MgBeSi2As4 (space group I-4) | MACE-MPA-0 (machine-learned potential) (remark: without LO-TO splitting) | highest optical phonon frequency at Γ: 456 cm⁻¹
Al₂As₅In₄N (space group P3m1, no. 156), at p = 3 GPa | LDA | calculated VBM–CBM gap: 0.00 eV
GeNi (space group P2₁3, no. 198), +2% strain along [111], no Poisson relaxation | OFR2 (remark: doubtful: the average over energy may be far from the value at the Fermi level itself, and can even change the other way) | near-Fermi-level density of states (DOS, window half-width ≈ 0.2 eV): 0.427 states/eV per atom
CrMoO₈Sm₂ (space group I4̄m2, no. 119), +3% axial strain in the [001] direction | MACE-MPA-0 (machine-learned potential) | energy relative to the unstrained structure: 8.451 meV atom⁻¹ | uniaxial stress (+ tensile, − compressive): 5.737 GPa
Ca₂O₄Ti (space group P4₁22, no. 91) | rSCAN (remark: doubtful: it includes the strain energy of another functional's geometry) | E_f: -3.36 eV per atom
CS₂ (space group P4₂/mnm, no. 136), at p = 1.5 GPa | r2SCAN0 | calculated VBM–CBM gap: 4.18 eV
Cu₂NbPt₅ (space group I4/mmm, no. 139) | LDA (remark: doubtful: the average over energy may be far from the value at the Fermi level itself, and can even change the other way) | near-Fermi-level density of states (DOS, window half-width ≈ 0.2 eV): 0.479 states/eV per atom
Sr3Al3Si2SbO14 (space group P321), -1.5% biaxial strain in the (0001) plane | AM05 | calculated E_g^dir: 4.315 eV
EuNiSn₃ (space group I4mm, no. 107) | PET-OMat-S (machine-learned potential) | E_f: -0.46 eV per atom
FeMnNi₄Pt₄ (space group P4mm, no. 99) | WC (remark: not the ground state) | net magnetic moment μ: 1.05 μB/atom
CuGa₅Ru₄ (space group P4/mmm, no. 123) | HISS | calculated VBM–CBM gap: 0.00 eV
chalcopyrite AlCuSe₂, (100) biaxial strain, ε = -1.5% | LDA | harmonic mean of the directional hole effective masses: 0.356 m_e | energy relative to the unstrained structure: 2.521 meV atom⁻¹ | avg. in-plane stress (+ = tension): -1.290 GPa
AsBiCa₂OSr₂ (space group I4mm, no. 107), (110) biaxial strain, ε = +3% | r²SCAN | volume: 28.2 A^3/atom
Ge₃Si₂Sn₅ (space group Imm2, no. 44) | PET-MAD-S 1.6 (machine-learned potential) | isotropic shear modulus μ (Hill approximation): 27.38 GPa | polycrystalline Young's modulus (Hill): 70.01 GPa | Poisson's ratio (Hill): 0.279 | empirically predicted hardness H_V: 4.134 GPa | aggregate compressional wave velocity V_P: 4.184 km s⁻¹ | transverse sound velocity v_t of the polycrystalline aggregate: 2.317 km s⁻¹
BCCr₄ (space group I422, no. 97) | MN12-SX | calculated VBM–CBM gap: 0.00 eV
VCr7 (space group I4/mmm), at 6 GPa | LDA | near-Fermi-level density of states (DOS, window half-width ≈ 0.2 eV): 0.609 states/eV per atom
As₃S₂Se₂ (space group C2/m, no. 12) | r²SCAN | calculated density: 4.338 g/cm^3 | average distance from each atom to its closest neighbor: 2.452 Å | cell parameter a: 15.25 Å | cell length b: 3.635 Å | c-axis length: 6.675 Å | lattice parameter β (conventional cell): 112.4 deg
AgAuCuSn (space group Pmmm, no. 47) | r²SCAN | E_f: 0.06 eV per atom
La₂O₆PdZn (space group R3̄, no. 148) | PBEsol+SOC | effective mass of electrons: 1.86 m_e
Nb₂NiO₆ (space group P4̄2₁m, no. 113) | HSE06 | net magnetic moment μ: 0.22 μB/atom
rutile HfO₂ | r²SCAN | volume: 12.4 A^3/atom [lab value: HfO2 (P21/c): volume 11.53 Å³/atom (diffraction)]
In₅LuRh (space group P4/mmm, no. 123), lattice parameters set to ScRhIn₅ values | PBEsol | average distance from each atom to its closest neighbor: 2.825 Å | average Lu-site bond length (14 nearest neighbors): 3.221 Å
CuGaPdPt (space group P4mm, no. 99) | LDA | E_f: -0.44 eV per atom
IrSF (space group P3m1) | PET-MAD-S 1.6+D3(BJ) (machine-learned potential) | c44: 16.98 GPa | Poisson's ratio (Hill): 0.268